PtNiGeSi (space group Pmn21) | PBE (remark: doubtful: it includes the strain energy of another functional's geometry) | ΔHf: -0.39 eV per atom
3R-CaSi2 (space group R-3m, #166) | r2SCAN | lattice parameter a: 3.837 angstrom | unit-cell edge length c: 15.84 angstrom | calculated density: 2.373 g/cm^3 | average nearest-neighbor distance: 2.641 angstrom | mean Si–neighbor distance (3 nearest neighbors): 2.413 angstrom [observed: a = 3.825, c = 15.882 Å (3-layer polytype, powder X-ray diffraction); CaSi2 (C12, R-3m): density 2.5 g/cm³]
karrooite (MgTi2O5) (space group Cmcm), (001) surface, 15.2 Å film | LDA | ionization potential: 6.43 eV
rhombohedral ZnCl2 (space group R-3m, #166), two-dimensional (2D) nanosheet, 4 monolayers | PBE+D3(BJ) | EA: 3.50 eV
orthorhombic ZrSnS4 (space group Imma, #74) | r2SCANh | calculated maximum bandgap in the neighbourhood of the Fermi energy: 1.270 eV | calculated HOMO-LUMO energy gap ΔEHL: 1.270 eV
SiC (space group Imm2), neutral C vacancy (site 3 of 3), 30-atom cell, Si-rich | PBE | ΔEf: 0.03 eV
monoclinic Zn2HfSnO6 (space group P2_1/c, #14), (010) face, 10.7 Å slab | PBEsol | calculated energy band gap: 1.79 eV
monoclinic SnGeO4 (space group P2_1/c, #14), (010) face, 4.7 Å slab | PBE | EA: 6.22 eV
trigonal SnO2 (space group P3_221, #154) | HSE06@PBE | calculated min. direct gap: 3.419 eV [observed: SnO2 (P42/mnm): band gap 3.6 eV (n-type)]
monoclinic TaVO5 (space group P2_1/m, #11), (010) face, 3.7 Å slab | vdW-DF2 | EA: 5.20 eV
cubic Ag4BrCl3 (space group Pm-3m, #221) | PET-OMAD-S (machine-learned potential) | volume per atom: 20.9 Å3/atom
rhombohedral In2TeSe (space group R3m, #160), two-dimensional (2D) nanosheet, 2 monolayers | PBE+D3(BJ) | energy of cleavage: 0.33 J/m2
CaAu5 (space group F-43m), neutral Au vacancy (16-fold site), 24-atom cell, Ca-rich | PBE (remark: doubtful: it includes the strain energy of another functional's geometry) | ΔEf: 0.53 eV
monoclinic CoAs2 (space group P2_1/c, #14), (010) face, 11.6 Å slab | PBEsol | ionization potential: 4.98 eV
rhombohedral MgCdSSe (space group R3m, #160), point defect P_S, site fraction 1/7 | PBEsol | total spin moment ms of the cell: 0.999 μ_B | maximum local spin moment: 0.246 μ_B
NbWSe4 (space group P-6m2) | LDA | density of electronic states g(E) within roughly 0.4 eV on either side of the Fermi level: 0.391 states/eV per atom
tetragonal Al4PSbAs2 (space group I-4, #82) | MACE-MPA-0 (machine-learned potential) | vL (polycrystal): 5.903 km s⁻¹ | aggregate shear-wave velocity VS: 3.147 km s⁻¹ | Debye temperature derived from elastic moduli: 363.1 K
orthorhombic MgSiAs2 (space group Pna2_1, #33), (010) face, 8.4 Å slab | PBE | calculated min. direct gap: 1.396 eV [observed: bulk MgSiAs2 (I-42d): band gap 1.83 eV]
hexagonal Ta2NbN3 (space group P-62c, #190), vanadium substitutional on tantalum (6-fold site), V doping level: 25% | LDA | density of electronic states g(E) within roughly 0.4 eV on either side of the Fermi level: 0.163 states/eV per atom
tetragonal Cd5Se4Te (space group I-4m2, #119), (100) face, 4.5 Å slab | PET-OMAD-S+D3(BJ) (machine-learned potential) | specific surface energy: 0.48 J/m2
orthorhombic MgGeO2 (space group Pnma, #62) | r2SCAN | volume per atom: 13.4 Å3/atom
tetragonal YSi2TaO8 (space group I-4m2, #119), neutral point defect V_O (site 1 of 2), 36-atom supercell, referenced to the pure elements | RPBE (remark: doubtful: it includes the strain energy of another functional's geometry) | ΔEf: 5.14 eV
cubic W (space group Im-3m, #229), (110) face, 4.5 Å slab | PBEsol | density of electronic states g(E) within roughly 0.2 eV on either side of the Fermi level: 0.967 states/eV per atom
trigonal Cd2SeTe (space group P3m1, #156), neutral point defect Se_Cd (next to 1 Se and 3 Te), calculated in a cell of 36 atoms | HSE06@PBE | calculated maximum bandgap in the neighbourhood of the Fermi energy: 1.002 eV | calculated HOMO-LUMO energy gap ΔEHL: 1.002 eV